Computed values

Within PBEsol, CuNi5 (No. 8) is found to have an electronic density of states near the Fermi level (within about 0.4 eV) of 1.510 states/eV per atom, a spin polarisation of the electronic states near the Fermi level of -64.96 % and a highest spin magnetic moment among all atomic sites of 0.638 μ_B. Within PET-MAD-S 1.6+D3(BJ) (machine-learned potential), Cd4STe5Zn2 (No. 1) is found to have a formation enthalpy of -0.59 eV/atom. In the lab, bulk SiC (4H, P63mc) shows a band gap of 3.26 eV (300 K). a 4H-silicon carbide(10-10) slab (8.0 Å thick hydrogen-passivated film) was studied in PBE0@PBE, where its computed bandgap energy equals 4.43 eV. Al2CuNi (No. 44) was studied in PBE (remark: doubtful: it includes the strain energy of another functional's geometry), where its formation enthalpy equals -0.29 eV/atom. Within r2SCAN, the neutral aluminum vacancy (site 2 of 3) in Al3Ga2InN6 (No. 6) (calculated in a cell of 24 atoms) is found to have a net μ_spin per cell of 3 μ_B and a highest spin magnetic moment among all atomic sites of 0.595 μ_B. An oxygen dopant on a nitrogen site (next to 3 Si and 1 Zn) in zinc silicon nitride (No. 156) (substituted fraction x = 1/18) was studied in revPBE (remark: doubtful), where its net μ_spin per cell equals 0.333 μ_B and its highest spin magnetic moment among all atomic sites equals 0.025 μ_B. Au5Ag (C2/m) was studied in r2SCAN (remark: doubtful: it includes the strain energy of another functional's geometry), where its formation enthalpy equals -0.03 eV/atom. Ge4SiSn (No. 44) was studied in PBE, where its computed bandgap energy equals 0.00 eV. Cl2Ni3P2 (No. 12) was studied in PBE, where its unit-cell parameter a equals 11.49 angstrom, its lattice constant b equals 3.163 angstrom, its c equals 6.433 angstrom, its calculated density equals 4.775 g/cm^3, its average nearest-neighbor distance ⟨d_NN⟩ equals 2.304 angstrom and its lattice parameter β (conventional cell) equals 113.3 °. a nickel disilicide(111) slab (No. 225) (12.5 Å slab) was studied in PBEsol, where its electronic density of states near the Fermi level (within about 0.2 eV) equals 0.316 states/eV per atom. Within PBEsol, KNaTaNbO6 (F-43m) is found to have an average volume per atom of 12.4 Å^3/atom. When Sb2SeTe2 (alloy, R-3m) is measured, the band gap is 0.24 eV (300 K, infrared transmission). Sb2SeTe2 (No. 6) was studied in HSE06@PBE (remark: doubtful: the gap is so narrow that the bands may be crossed or inverted), where its computed bandgap energy equals 0.09 eV. a CTaTi(11-20) slab (No. 156) (9.2 Å slab) was studied in optB88-vdW, where its electronic density of states near the Fermi level (within about 0.2 eV) equals 0.778 states/eV per atom. Within SCAN, β-MoGe2 (I4/mmm) (under +1% of biaxial strain in the (001) plane) is found to have an electronic density of states near the Fermi level (within about 0.4 eV) of 0.191 states/eV per atom. Within PBEsol, Ta3V (Fm-3m) is found to have an average volume per atom of 16.6 Å^3/atom. Within SevenNet-0 (machine-learned potential), a NiRu(100) slab (No. 12) (16.7 Å slab) is found to have an E_surf of 2.15 J/m².